Computed values

Compound; Space group; Case; Method; Remark; Result; lab value
MgS; F-43m; -; PET-OMat-S (machine-learned potential); -; volume 23.1 Å³ per atom; MgS (Fm-3m): volume = 17.61 Å³/atom (diffraction)
Sr3TeO6; No. 148; -; GGA-PBEsol; -; mean electron mass 0.45 electron masses; -
ReRu2Si; No. 225; -; GGA-PBE; -; net moment 0.37 μB per atom; -
In2Al3P2As3; No. 160; -; MACE-MPA-0+D3(BJ) (machine-learned potential); -; bulk modulus 77 GPa; -
NdNaOS; P4/nmm; -; GGA-PBEsol; -; volume 18.2 Å³ per atom; -
VWSi2; No. 47; -; LDA; -; energy of formation -0.14 eV per atom; -
C15 RbBi2; -; -; PET-OMat-S (machine-learned potential); -; energy of formation -0.29 eV per atom; -
Ga2GeSiO7; No. 8; -; GGA-PBE; -; energy of formation -1.97 eV per atom; -
Eu3B2Se6; No. 15; -; PBE+U; -; largest spin moment on one atom 6.740 μB; -
RuBi2FeO6; No. 146; -; GGA-PBE; -; net moment 0.38 μB per atom; -
ZrOSe; No. 216; -; r²SCAN; -; energy of formation -1.70 eV per atom; -
YSc2In3N6; P3m1; -; GGA-PBEsol; -; hole mass (harmonic mean over directions) 0.430 m_e; -
ZrTaWC3; No. 164; -2.4% [1-100] uniaxial strain; PET-MAD-S 1.6 (machine-learned potential); -; volume 11.3 Å³ per atom; -
SrYGaO4; I4mm; at 4 GPa; LDA; -; hole mass (harmonic mean over directions) 1.552 m_e; -
MnCoPtCu; No. 47; -; LDA; doubtful; mean Fermi velocity 2.630 10⁵ m/s; -
Li2FeCoO4; C2/m; -; AM05; -; largest spin moment on one atom 3.770 μB; -